First-principles data

As measured, PdS2 (Pbca) has a band gap of 0.7 eV. When orthorhombic palladium disulfide is calculated with PBE0, the calculated electronic band gap is 2.45 eV.
In experiments on Cs2TlAgBr6 (Fm-3m), the band gap is 0.95 eV. When double perovskite Cs2TlAgBr6 is calculated with HSE06, corrected for spin-orbit coupling, the calculated electronic band gap is 0.13 eV.
In experiments on GdN (Fm-3m), the band gap is 0.95 eV (film, 95 nm, optical absorption). We ran GGA-PBE on rock-salt gadolinium nitride and found that its calculated electronic band gap is 0.00 eV.
Measurements on Sm4GaSbS9 (Aea2) find an optical gap of 2.23 eV (orthorhombic). We ran rVV10 on Sm4GaSbS9 (space group Aea2) (remark: 4f levels left out) and found that its calculated electronic band gap is 2.10 eV.
We ran DD-r2SCANH on K3B6O10Cl (space group R3m) (on the r2SCAN structure) and found that its calculated electronic band gap is 9.24 eV.
In the lab, HgSe (F-43m) shows a band gap of 0.0 eV (zero-gap material). We ran HISS on zinc-blende mercury selenide (space group F-43m) (cell and ions relaxed in r2SCAN+rVV10) and found that its calculated electronic band gap is 0.13 eV.
When rhombohedral BiFeO3 (space group R3c) is calculated with HSE06+D3, the calculated electronic band gap is 3.45 eV.
Experimentally, KTaO3 (Pm-3m) has a band gap of 3.5 eV (perovskite). We ran vdW-DF-cx on cubic potassium tantalate and found that its calculated electronic band gap is 2.16 eV.
Experimentally, PbSe (Fm-3m) has a band gap of 0.28 eV (direct). We ran TASK on rock-salt PbSe (space group Fm-3m) (on the r2SCAN+rVV10 structure) and found that its calculated electronic band gap is 1.33 eV.
In experiments on CsAuI3 (I4/mmm), the band gap is 1.31 eV (mixed-valence double perovskite, direct). When tetragonal CsAuI3 perovskite (space group I4/mmm) (cell and ions relaxed in r2SCAN+rVV10) is calculated with G0W0 from r2SCAN, plus r2SCAN's shift by spin-orbit coupling, the calculated electronic band gap is 0.83 eV.
Experimentally, Tl2SnS3 (C2/m) has a band gap of 1.44 eV (indirect). We ran PBEsol with ACBN0's U's on monoclinic Tl2SnS3 (space group C2/m) (cell and ions relaxed in r2SCAN+rVV10) and found that its calculated electronic band gap is 1.01 eV.
We ran PBE0 on monoclinic CaCuP2O7 (space group P2_1/c) and found that its calculated electronic band gap is 5.06 eV.
When AgAlS2 (I-42d) is measured, the band gap is 3.13 eV (single crystal, room-temperature gap). When chalcopyrite silver aluminum sulfide (based on the r2SCAN crystal structure) is calculated with G0W0 from r2SCAN, the calculated electronic band gap is 3.44 eV.
When tetragonal barium carbide (space group I4/mmm) is calculated with PBE+D3, the calculated electronic band gap is 1.55 eV.
In the lab, Ag5IO6 (R-3c) shows a band gap of 1.4 eV (optical). When Ag5IO6 (space group R-3c) is calculated with HSE06, corrected for spin-orbit coupling, the calculated electronic band gap is 1.11 eV.
Experimentally, YN (Fm-3m) has a band gap of 1.5 eV. When rock-salt yttrium nitride is calculated with vdW-DF2, the calculated electronic band gap is 0.44 eV.
In experiments on Zn2PN3 (Cmc21), the band gap is 4.2 eV (powder, N K-edge X-ray emission and absorption spectroscopy). When orthorhombic Zn2PN3 (space group Cmc2_1) is calculated with r2SCAN0, the calculated electronic band gap is 5.30 eV.
When monoclinic Pr2Te4O11 (space group C2/c) (based on the r2SCAN crystal structure) is calculated with G0W0 from HSE06 (remark: 4f levels left out), the calculated electronic band gap is 5.74 eV.
In the lab, Cd3As2 (I41/acd) shows an optical gap of 0.08 eV (5 K, infrared reflectivity). When alpha-cadmium arsenide (space group I4_1/acd) is calculated with SCAN, the calculated electronic band gap is 0.00 eV.
In the lab, Ba5Nb4O15 (P-3m1) shows a band gap of 3.91 eV (powder, diffuse reflectance onset). When Ba5Nb4O15 (space group P-3m1) (on the r2SCAN structure) is calculated with G0W0 from HSE06, the calculated electronic band gap is 4.83 eV.
We ran RPBE on δ-cesium tin iodide and found that its calculated electronic band gap is 2.25 eV.
In the lab, KClO4 (Pnma) shows a band gap of 6.0 eV (approximate value). When orthorhombic potassium perchlorate is calculated with PBE0, the calculated electronic band gap is 8.69 eV.
Measurements on SrB6 (Pm-3m) find a band gap of 1.15 eV (cubic hexaboride, single crystal, ARPES). When SrB6 (space group Pm-3m) is calculated with HSE06, the calculated electronic band gap is 0.44 eV.
We ran PBE0 on monoclinic BaSm2Ti4O12 (space group Pm) (remark: 4f levels left out) and found that its calculated electronic band gap is 4.61 eV.